| Compound | Symmetry | Case | Functional | Remark | Result | experiment |
|---|---|---|---|---|---|---|
| ThTi2O6 | C2/m | +2% uniaxial strain along [001] | LAK | doubtful | electron effective mass 2.02 electron masses | - |
| InGa2N3 | Immm | - | SevenNet-0+D3(BJ) (machine-learned potential) | - | shear modulus (Hill average) 89.77 GPa; Young's modulus (Hill average) 235.0 GPa; Poisson's ratio (Hill average) 0.309; longitudinal speed of sound in a polycrystal 6.534 km/s; transverse speed of sound in a polycrystal 3.437 km/s; elastic Debye temperature 517.8 K | - |
| Fe2Co3Ni2 | I4mm | +3.6% uniaxial strain along [110], other dimensions held | PET-OMat-S (machine-learned potential) | - | energy relative to the unstrained cell 9.350 meV/atom; uniaxial stress, positive in tension 7.403 GPa | - |
| Mn2LaCaO6 | Fm-3m | - | DFT (PBE) | doubtful | spin polarisation near the Fermi level 58.55 % | - |
| full-Heusler SnMnNi2 | - | - | DFT (LDA) | - | magnetic moment 0.9 μB per atom | saturation moment per atom 1.05 μB (L2_1 Heusler) |
| CuSbSe2 (copper antimony diselenide) | R-3m | - | PBEsol+SOC | - | formation energy -0.1 eV per atom | CuSbSe2 (Pnma): formation enthalpy -98.49 kJ/mol, or -0.2552 eV/atom (powder, 298 K, EMF) |
| Zr2SrBaO6 | Amm2 | - | DFT (PBEsol) | - | lattice constant a 8.318 Å; lattice constant b 5.884 Å; lattice constant c 5.898 Å; density 5.792 g/cm³; mean distance to the nearest neighbour 2.212 Å; shortest distance from O to its first shell of neighbours 2.057 Å | - |
| InNaS2 | I-42d | - | PET-MAD-S 1.6 (machine-learned potential) | - | lowest optical phonon at the zone centre (negative if imaginary) 84.82 cm⁻¹ | - |
| In2NAs | P3m1 | biaxial ε_∥ = -0.75%, (0001) plane | DFT (PBE) | - | volume 22 Å³ per atom | - |
| AlRh4Zr2Sb | R-3m | - | PET-OMAD-S (machine-learned potential) | - | formation energy -0.8 eV per atom | - |
| C16 NiZr2 | - | biaxial ε_∥ = +1%, (001) plane | DFT (PBE) | - | strain normal to the (001) plane -1.009 % | - |
| AlGaW6 | Pm-3 | - | PET-OMat-S (machine-learned potential) | - | formation energy 0.0 eV per atom | - |
| WC-type niobium(III) nitride | - | - | optB86b-vdW | - | density of states within about 0.2 eV of the Fermi level 0.111 states/eV per atom; energy relative to the P63/mmc (form 1) structure -210.7 meV/atom | - |
| PtNa2C2 | P-3m1 | - | TPSS | - | electron effective mass 0.14 electron masses | - |
| YMn16Ga12 | I-43m | - | DFT (PBE) | - | lattice constant a 9.482 Å | - |
| CuAlTe2 (copper aluminium ditelluride) | P3m1 | biaxial ε_∥ = -1%, (0001) plane | DFT (PBEsol) | - | lattice constant a 4.194 Å; lattice constant c 7.005 Å; density 5.381 g/cm³; mean distance to the nearest neighbour 2.540 Å; shortest distance from Te to its first shell of neighbours 2.503 Å; longest distance from Te to its first shell of neighbours 2.709 Å | unstrained CuAlTe2 (chalcopyrite, I-42d): density 5.47 g/cm³ (298 K) |